First-principles data

Co3NiAl2 (space group Cm) | HISS (remark: doubtful) | volume: 13 Å³ per atom
GaSe2 (space group P1), +1.6% uniaxial strain along [100] | DFT (r2SCAN) | calculated band gap: 1.0 eV
Li2Pb2Se3 (space group C2/m, no. 12) | DFT-PBEsol (remark: without LO-TO splitting) | highest zone-center phonon: 372 cm⁻¹
SrY2S4 (space group P2/m, no. 10) | DFT (r2SCAN) | formation energy: -2.4 eV per atom
TiFe4In (space group F-43m, no. 216) | DFT-PBEsol (remark: doubtful) | formation energy: -0.2 eV per atom
Mn2ZrCSi (space group Cmcm, no. 63), magnetic ordering: ferromagnetic | DFT-PBEsol | density of states within about 0.4 eV of the Fermi level: 0.699 states/eV per atom | spin polarisation near the Fermi level: -3.67 % | largest spin moment on one atom: 0.809 μB
Co3AgRu3 (space group I4mm, no. 107) | DFT-PBEsol | formation energy: 0.3 eV per atom
C22H24Se4 (space group P-1, no. 2) | rVV10 (remark: doubtful: the cell isn't fully relaxed) | formation energy: -0.1 eV per atom
In3Al2As2Sb3 (space group R3m, no. 160), biaxially strained by -3% in the (0001) plane | DFT (r2SCAN) | lattice constant a: 4.252 Å | lattice constant c: 55.13 Å | density: 5.271 g/cm³ | mean distance to the nearest neighbour: 2.628 Å | shortest distance from Sb to its first shell of neighbours: 2.657 Å | longest distance from Sb to its first shell of neighbours: 2.793 Å
Ti5Te4 (space group I4/m, no. 87) | PET-OMAD-S (machine-learned potential) | volume: 21 Å³ per atom; vs experiment: volume 21.65 Å³/atom (diffraction)
Mg2Zr4CN (space group P-3m1, no. 164) | DFT (r2SCAN) | volume: 19 Å³ per atom
InB2P2Sb (space group P3m1, no. 156), at the lattice parameters of GaB2P2Sb | MS2 | density of states within about 0.2 eV of the Fermi level: 0.108 states/eV per atom